Simulation summary

compound	space group	measured	functional	result
ZnAlAsS	R3m	-	GLLB-SC	band gap calculated with the GLLB-SC functional 2.25 eV
Ba3Al2P4	Pnma	-	HSEsol	static k value 18
full-Heusler Rh₂MnGe	-	-	r2SCAN, from the optical spectrum	intraband plasma frequency 4.72 eV
orthorhombic In₄Se₃	Pnnm	band gap = 0.65 eV	hybrid DFT (HSE06)	computed band gap 0.7 eV